Calculations on the (001) surface of Al2BiAs (I-42d) with r2SCAN+rVV10 yield a surface energy of 0.92 J/m2.
Calculations on Cd$_{2}$MnTeO$_{6}$ (P2$_{1}$/c) with HSE06 yield a volume of 11.9 Å³/atom.
With r2SCAN+rVV10, we obtain for La$_{3}$AlTe$_{6}$ (Cmc2$_{1}$) a shear modulus of 18 GPa and a Young's modulus of 47 GPa.
With r²SCAN, we obtain for Cu$_{2}$ZnSiSe$_{3}$S (Cm) a density of 5.02 g/cm³, an energy above competing phases of 10 meV/atom and a cohesive energy of 3.59 eV/atom.
Calculations on Zn$_{2}$AlO$_{2}$N (Cmc2$_{1}$) with r²SCAN yield a bulk modulus of 169 GPa.
With r²SCAN, we obtain for the (001) face of Tl$_{3}$Cu$_{3}$Ta$_{2}$S$_{8}$ (C2) a surface energy of 0.13 J/m2.
With r²SCAN, we obtain for Mn5Ge (Cmmm) a density of 6.90 g/cm³, an energy above competing phases of 23 meV/atom, a cohesive energy of 3.42 eV/atom and a states at Fermi level of 0.66 per eV per atom.
With r2SCAN+rVV10, we obtain for the (100) surface of LaWBO6 (P21) (atoms: as cut) a semilocal ionisation energy of 8.28 eV and a semilocal electron affinity of 3.92 eV.
Calculations on the (110) face of Zr$_{2}$N (P4$_{2}$/mnm) with the study of adsorption in BEEF-vdW (on RPBE's structures) yield a spread of the adsorption energy of O over BEEF-vdW's ensemble of 0.28 eV.
With r²SCAN, we obtain for GeMoO$_{2}$ (P-1) a volume of 12.7 Å³/atom.
Calculations on monoclinic RhBi$_{2}$ with r2SCAN+rVV10 yield a net magnetic moment of 0.00 μB/atom.
Calculations on La2Al2Sn (P4/mbm) with r²SCAN yield a shear modulus of 35 GPa and a Young's modulus of 87 GPa.
With HSE06, we obtain for KNH$_{2}$ (potassamide) (P2$_{1}$/m) a calculated least direct gap of 3.56 eV.
Experimentally, SrZnO2 (Pnma) has a band gap of 3.95 eV (nanostructure, optical absorption edge). Calculations on SrZnO$_{2}$ (strontium zincate) (Pnma) with HSE06 yield a calculated band gap of 3.90 eV.
Calculations on Ba$_{2}$MnGe$_{2}$O$_{7}$ (P-42$_{1}$m) with r2SCAN+U yield a net magnetic moment of 0.00 μB/atom.
With r²SCAN, we obtain for Sc3S2 (R-3m) a density of 3.38 g/cm³, an energy above competing phases of 8 meV/atom, a cohesive energy of 5.29 eV/atom and a states at Fermi level of 0.56 per eV per atom.
Calculations on CaLaFeVO$_{6}$ (Pc) with r²SCAN yield a formation energy of -2.89 eV/atom.
Calculations on Sc$_{6}$Ru$_{7}$Ga$_{16}$ (Fm-3m) with r2SCAN+rVV10 yield a net magnetic moment of 0.00 μB/atom.
Calculations on Y$_{4}$AsTe$_{3}$ (Cmmm) with r²SCAN yield a net magnetic moment of 0.00 μB/atom.
With HSE06, we obtain for cubic double perovskite strontium aluminum niobate a calculated band gap of 4.52 eV.
Calculations on Ag$_{2}$GeSeS$_{2}$ (Cmc2$_{1}$) with HSE06+D3 yield a calculated band gap of 1.59 eV.
Calculations on Tb2MgPd2 (P4/mbm) with BEEF-vdW yield a density of 8.02 g/cm³ and a states at Fermi level of 0.77 per eV per atom.
Calculations on the (11-1) face of YTiNbO$_{6}$ (P2$_{1}$/c) with r²SCAN yield a surface energy of 1.26 J/m2.
Experiment gives Ba (Im-3m) a band gap of 0 eV (a metal, no gap). Calculations on Ba (Im-3m) (no spin) with r2SCAN+rVV10 yield a calculated band gap of 0.00 eV.